{"formula": "ordered AlAs₀.₂₅Sb₀.₇₅", "sg": "R3m", "xc": "PBEsol0", "calculated smallest valence-to-conduction band gap at the same k-point [eV]": 1.641}
{"formula": "barium lanthanum aluminum oxide BaLaAlO₄", "sg": "I4mm", "xc": "optB88-vdW", "calculated smallest valence-to-conduction band gap at the same k-point [eV]": 2.862}
{"formula": "lithium niobium sulfide LiNbS₃", "sg": "R-3", "xc": "r2SCAN meta-GGA", "calculated smallest valence-to-conduction band gap at the same k-point [eV]": 1.444}
{"formula": "C3H5NTe2", "sg": "P-1", "case": "at 1 GPa", "xc": "rVV10", "calculated smallest valence-to-conduction band gap at the same k-point [eV]": 1.722}
{"formula": "intermetallic OsIn₂", "sg": "Fddd", "xc": "DFT-LDA", "remark": "doubtful: the gap is so narrow that the bands may be crossed or inverted", "calculated smallest valence-to-conduction band gap at the same k-point [eV]": 0.668}
{"formula": "Cd₂Be₄Se₃Te₃", "sg": "P3m1", "xc": "CAM-B3LYP", "calculated smallest valence-to-conduction band gap at the same k-point [eV]": 3.937}
{"formula": "mercury selenide (HgSe)", "sg": "P3₂21", "case": "+1.6% strain applied along the [1-100] axis", "xc": "HSE06 hybrid DFT", "calculated smallest valence-to-conduction band gap at the same k-point [eV]": 2.115, "measured": "unstrained HgSe (F-43m): band gap = 0.0 eV (zero-gap material)"}
{"formula": "C3H9ClSi", "sg": "P21/m", "case": "at 2 GPa", "xc": "HSE06+D3", "calculated smallest valence-to-conduction band gap at the same k-point [eV]": 7.675}
{"formula": "magnesium lead tin selenide Mg₂Pb₂SnSe₅", "sg": "I4/mmm", "xc": "HSE06 hybrid DFT", "calculated smallest valence-to-conduction band gap at the same k-point [eV]": 0.622}
{"formula": "C3H5AuFN", "sg": "P21/m", "xc": "DFT-LDA", "calculated smallest valence-to-conduction band gap at the same k-point [eV]": 3.666}
{"formula": "silica (SiO₂)", "sg": "Pnma", "xc": "WC", "calculated smallest valence-to-conduction band gap at the same k-point [eV]": 5.753, "measured": "SiO2 (P42/mnm): optical gap = 8.75 eV (single crystal, 290 K, optical absorption threshold)"}
{"formula": "Cs4KCuO2Te", "sg": "P4/mmm", "case": "on the lattice of Cs4KCuO2Se", "xc": "HSE06 hybrid DFT", "calculated smallest valence-to-conduction band gap at the same k-point [eV]": 2.118}
{"formula": "C₄Cl₄S₃", "sg": "P-1", "xc": "DD-RSH-CAM", "calculated smallest valence-to-conduction band gap at the same k-point [eV]": 4.005}
{"formula": "YTaN2O", "sg": "P4mm", "case": "at 10 GPa", "xc": "DFT-LDA", "calculated smallest valence-to-conduction band gap at the same k-point [eV]": 1.086, "measured": "YTaN2O (alloy, Pnma) at ambient pressure: band gap = 2.1 eV (diffuse reflectance)"}
{"formula": "Tl4Ga4Se7Te", "sg": "P3m1", "xc": "HSE06+D3(BJ)", "calculated smallest valence-to-conduction band gap at the same k-point [eV]": 0.286}
{"formula": "downeyite (selenium dioxide)", "case": "-3.6% strain along [100], no Poisson relaxation", "xc": "PBE0", "calculated smallest valence-to-conduction band gap at the same k-point [eV]": 5.920, "median ħω of optical transitions [eV]": 9.436}
{"formula": "C₇H₅BrO₂", "sg": "P2₁", "xc": "HSE06+D3(BJ)", "calculated smallest valence-to-conduction band gap at the same k-point [eV]": 3.118}
{"formula": "cyclohexasulfur (sulfur)", "case": "P = 0.5 GPa", "xc": "HSE06+D3", "calculated smallest valence-to-conduction band gap at the same k-point [eV]": 3.395}
{"formula": "gold vanadium fluoride AuVF₆", "sg": "R-3", "case": "+3% strain along [0001], no Poisson relaxation", "xc": "HSE06 hybrid DFT", "calculated smallest valence-to-conduction band gap at the same k-point [eV]": 2.056, "energy relative to the unstrained structure [meV atom⁻¹]": -0.455, "uniaxial stress (tension positive) [GPa]": 0.349}
{"formula": "bismuth tantalum niobium oxide Bi₂TaNbO₈", "sg": "P2/c", "xc": "DFT (PBEsol)", "calculated smallest valence-to-conduction band gap at the same k-point [eV]": 3.255}
{"formula": "GaSbSe", "sg": "Cm", "case": "P = 2 GPa", "xc": "DFT-LDA", "calculated smallest valence-to-conduction band gap at the same k-point [eV]": 1.366}
{"formula": "titanium tin platinum sulfide TiSnPtS₆", "sg": "P3m1", "case": "in the unit cell of NbSnPtS₆", "xc": "DFT-LDA", "calculated smallest valence-to-conduction band gap at the same k-point [eV]": 0.525}
{"formula": "C5H4N2O3S2", "sg": "P-1", "case": "at 2 GPa", "xc": "HSE06+D3", "calculated smallest valence-to-conduction band gap at the same k-point [eV]": 3.267}
{"formula": "lanthanum aluminum selenide LaAlSe₂", "sg": "Cm", "case": "P = 3 GPa", "xc": "evGW0@r2SCAN", "remark": "doubtful", "calculated smallest valence-to-conduction band gap at the same k-point [eV]": 1.872}
{"formula": "carbon dioxide (CO₂)", "sg": "Pbcn", "case": "P = 4 GPa", "xc": "HSE06+D3", "calculated smallest valence-to-conduction band gap at the same k-point [eV]": 8.580}
{"formula": "TeSbCl", "sg": "P3m1", "xc": "GLLB-SC", "calculated smallest valence-to-conduction band gap at the same k-point [eV]": 1.938}
{"formula": "ZnYGaSe₂Te₂", "sg": "C2", "xc": "DFT-LDA", "calculated smallest valence-to-conduction band gap at the same k-point [eV]": 1.029}
{"formula": "Mg₂Pb₃S₃Se₂", "sg": "Imm2", "case": "(001) plane strained biaxially by -1%", "xc": "DFT (PBEsol)", "calculated smallest valence-to-conduction band gap at the same k-point [eV]": 0.521}
{"formula": "palladium diphosphide (PdP₂)", "sg": "Pa-3", "xc": "HSE03", "calculated smallest valence-to-conduction band gap at the same k-point [eV]": 0.950}
{"formula": "CBrN", "sg": "P4/nmm", "case": "P = 1.5 GPa", "xc": "DD-PBE0", "calculated smallest valence-to-conduction band gap at the same k-point [eV]": 8.544}
{"formula": "LiAgAl₂Sn₂Se₈", "sg": "Imm2", "case": "+0.5% strain applied along the [001] axis", "xc": "HSE06 hybrid DFT", "calculated smallest valence-to-conduction band gap at the same k-point [eV]": 0.894, "median ħω of optical transitions [eV]": 5.351}
{"formula": "anti-K2NiF4-type K₄OBr₂", "case": "+3% strain along [110], no Poisson relaxation", "xc": "HSE06@PBE", "calculated smallest valence-to-conduction band gap at the same k-point [eV]": 2.478}